Sc3BiO6 in R3 | MACE-MPA-0 (machine-learned potential) | elastic stiffness c44: 64.22 GPa
PbMg5Se6 in P3m1 | PBE | theoretical smallest direct gap: 1.910 eV
vacancy-ordered double perovskite Cs2PbCl6 | PBE | mean atomic volume: 35 Å3/atom; vs experiment: volume 31.38 Å³/atom (diffraction)
α-CsSnI3 in Pm-3m, +2.4% uniaxial strain along [111], other dimensions held | PBEsol (remark: doubtful: the gap is so narrow that the bands may be inverted) | electron effective mass m*: 0.06 mₑ